Compound	Symmetry	Case	observed	Functional	Remark	Result
LaYAl₂O₆	Imm2	at 9 GPa	-	DFT (PBEsol)	-	atomic volume 10 Å³/atom
AlCl3	R-3	-	AlCl3 (C2/m): volume = 22.09 Å³/atom (diffraction)	rev-vdW-DF2	-	atomic volume 22 Å³/atom
Zn7PbSe7Te	P3m1	-	-	WC	-	theoretical smallest valence-to-conduction band gap at the same k-point 0.579 eV
Na₃Mg₄Y	P4/mmm	-	-	DFT (r2SCAN)	-	atomic volume 28 Å³/atom
Li2SnF6	R3	-	-	HSEsol	doubtful	direction-averaged hole mass mh (harmonic mean) 5.104 m0
Rh₂Pt₅	C2/m	-1% [100] uniaxial strain	-	LDA (VWN)	-	theoretical band gap Eg 0.0 eV
IrGa	Pnma	-	IrGa (Pm-3m): volume = 13.55 Å³/atom (diffraction)	optB88-vdW	-	atomic volume 15 Å³/atom
Ba₂Pd₃O₅	Cmmm	-	-	vdW-DF3-opt2	-	density of states within about 0.2 eV of the Fermi energy 0.649 states/eV per atom
MnPd₅	Amm2	+0.75% [100] uniaxial strain	-	DFT (r2SCAN)	-	magnetic moment 0.0 μB per atom
Ti₂N₂Se	P3̄m1	fixed Ti₂N₂S cell	-	DFT (r2SCAN)	-	bulk modulus B 213 GPa
Ni₂AuSn₄	R3̄m	biaxial ε∥ = +2.4%, (112̄0) plane	-	DFT (r2SCAN)	-	density of states within about 0.2 eV of the Fermi energy 0.382 states/eV per atom; strain energy 11.31 meV atom⁻¹; average of the two in-plane principal stresses (tension taken as positive) 3.594 GPa
Sr₂Rh₂Ni	Immm	-	-	LAK	-	density of states within about 0.2 eV of the Fermi energy 0.808 states/eV per atom